According to r²SCAN+rVV10, gold(II) sulfate (AuSO4) in Pbca has an average volume per atom of 14.4 A^3/atom. Experiment gives it a volume of 14.71 Å³/atom (diffraction).
According to r²SCAN, Zr2Zn7 in R-3m has a mean Bader effective charge QB of Zr of 1.32 e and a mean Bader effective charge QB of Zn of -0.38 e.
At the r²SCAN level, YAu2Sb in R3m shows an Y 4d electron count per atom (filled states) of 2.1, an yttrium 4d band centre (filled states only, Fermi level at zero) of -2.95 eV, an Au 5d electron count per atom (filled states) of 9.7, a gold 5d band centre (filled states only, Fermi level at zero) of -4.70 eV, a Sb 5s electron count per atom (filled states) of 1.7 and an antimony 5s band centre (filled states only, Fermi level at zero) of -9.63 eV.
According to r²SCAN+rVV10, CsKS in Pnma has an E_hull of 0.0 meV per atom, an atomization energy per atom of 2.90 eV atom⁻¹ and a density ρ of 3.32 g/cm3.
According to r²SCAN, BaPd2P3 in P21/c has an E_hull of 0.0 meV per atom, an atomization energy per atom of 4.26 eV atom⁻¹ and a density ρ of 5.42 g/cm3.
At the r²SCAN level, Ni4Cu in Immm shows an unscreened Drude plasma frequency ħω_p of 6.28 eV, a minimum principal-axis bare plasma energy ħω_p,min of 5.96 eV, a lowest plasmon energy of 4.98 eV, an above-plasmon transparency window width of 0.00 eV, a Q_LSP (−ε′/ε″) at 633 nm of 0.67 and a solar absorptance at zero transmittance of 27 %.
According to HSE, Na6SbO5I in F-43m has a theoretical band gap of 2.92 eV.
At the r²SCAN level, FeNi6Cu in P4/mmm shows a ρλ along the worst axis of 8.76 ×10⁻¹⁶ Ω m² and a charge-current spin polarization Pj of 62 %.
According to r²SCAN+rVV10, C7H17NO2Si in P21 has a mean Bader effective charge QB of N of -1.16 e, a mean Bader effective charge QB of H of 0.11 e, a mean Bader effective charge QB of Si of 2.92 e, a mean Bader effective charge QB of C of -0.15 e and a mean Bader effective charge QB of O of -1.29 e.
At the r²SCAN level, FeCo5 in Cmmm shows an E_form of -0.07 eV atom⁻¹.
According to r²SCAN, CsCl-type LaHg in Pm-3m has a La 5d electron count per atom (filled states) of 2.5, a lanthanum 5d band centre (filled states only, Fermi level at zero) of -1.65 eV, a La 4f electron count per atom (filled states) of 0.2, a lanthanum 4f band centre (filled states only, Fermi level at zero) of -1.26 eV, a Hg 5d electron count per atom (filled states) of 9.8 and a mercury 5d band centre (filled states only, Fermi level at zero) of -7.61 eV.
According to r²SCAN+rVV10, C15H18N2O2 in P-1 has an E_hull of 120 meV per atom, an atomization energy per atom of 4.88 eV atom⁻¹ and a density ρ of 1.32 g/cm3.